DFT results

[r²SCAN+rVV10] ordered Ga0.5Al0.5As0.5P0.5 in Pmm2: bulk modulus B_0 = 83 GPa
[r²SCAN+rVV10] PtGeSe in Pca21: volume = 18.4 Å3/atom [experimental value: volume 18.24 Å³/atom (diffraction)]
[GGA-PBEsol] YZrSn in I4/mmm: net spin moment = 0.00 μB/atom
[r²SCAN] Rb3SnO3(NH2) in P-1: hole self-trapping energy = 0.784 eV, energy of the self-trapped hole level above the valence band maximum = 1.88 eV
[r²SCAN] LaCuGa3 in P4/nmm, face: (0 0 1), rich: Ga: surface energy of the most stable (001) termination in the Ga-rich limit = 1.07 J m⁻², Φ of the (001) surface (lowest-energy termination, Ga-rich limit) = 2.90 eV
[r²SCAN] ordered InAs0.75P0.25 in P-43m: volume = 27.8 Å3/atom
[r²SCAN+U] Ca2CoTeO6 in P2_1/c: largest atomic magnetic moment = 2.62 μB, magnetization = 0.00 T, magnetic energy difference ΔE = E_other − E_FM (lowest-energy other order) = -7 meV per magnetic atom [experimental value: ordered moment 2.37 μB (for Co, 2.2 K, neutron powder diffraction)]
[r²SCAN+rVV10] HfTa2Se6 in C2/m: Wulff shape elongation = 1.14, ECS flatness = 2.46, fractional area of the dominant set of symmetry-equivalent faces on the Wulff polyhedron = 53 %, average surface energy of the equilibrium crystal shape = 0.339 J m⁻², formation energy of a 5 nm nanoparticle = -1.023 eV atom⁻¹, Wadell sphericity of the Wulff polyhedron = 0.76
[r²SCAN+D4] Hf2AsTe2 (0001) surface in R-3m: specific surface energy = 0.13 J m⁻²
[r²SCAN+U] Ba2La2Co4O11 in Pmmm: shear modulus G = 73 GPa, tensile modulus = 187 GPa
[r²SCAN] TiW (210) surface in Fd-3m: specific surface energy = 2.65 J m⁻²
[r²SCAN] LaCo2Ge2 in I4/mmm: density = 7.70 g/cm3, ΔE vs. competing phases = -12 meV atom⁻¹, cohesive energy E_c = 4.77 eV atom⁻¹, Fermi-level density of states = 0.64 per eV per atom
[HSE06] Ba2InTaO6 in Fm-3m: calculated energy band gap = 5.94 eV
[r²SCAN] Zn2Ge3O8 in P4_332: shear modulus G = 66 GPa, tensile modulus = 175 GPa
[r²SCAN+rVV10] CdIn4P4Se in R3m: ECS flatness = 1, average surface energy of the equilibrium crystal shape = 0.77 J m⁻²
[r²SCAN+rVV10] Sb2SiTe4 in R-3m: density = 6.09 g/cm3, ΔE vs. competing phases = 111 meV atom⁻¹, cohesive energy E_c = 2.91 eV atom⁻¹
[r²SCAN] Ta6W3Re in P21/m: E_form = -0.17 eV atom⁻¹
[an optimally tuned hybrid (PBE-based)] CaAl2Si2-type BaCd2As2 in P-3m1: optimally tuned α_SR = 23.5 %, ⟨r²⟩ − ⟨r⟩² of the Wannier function used for tuning = 4.23 Å²
[r²SCAN] Rb2Au12Sn7 in P-3: density = 11.44 g/cm3, ΔE vs. competing phases = 14 meV atom⁻¹, cohesive energy E_c = 3.30 eV atom⁻¹, Fermi-level density of states = 0.38 per eV per atom
[an optimally tuned hybrid (PBE-based)] ZnSn2O5 in Cmcm: optimally tuned α_SR = 27.0 %, ⟨r²⟩ − ⟨r⟩² of the Wannier function used for tuning = 0.90 Å²
[HSE06] Sn6SiO8 in P6_3mc: calculated energy band gap = 2.54 eV
[HSE06] KLuO2 in R-3m: calculated energy band gap = 5.45 eV
[r²SCAN] Y2Rh3Ge (01-12) surface in R-3m (remark: on (01−12), next to Rh and Y): adsorption energy ΔE_ads of H2 dissociated into neighboring fragments, calculated with r2SCAN = -0.51 eV
[r²SCAN] Hf5TaC4 in C2/m, dilute-limit O incorporation: E_sol(O_C) = -5.34 eV, enthalpy of solution of O substituting for C at the solubility limit = 0.34 eV, O_C defect relaxation volume ΔV_rel = -0.4 Å3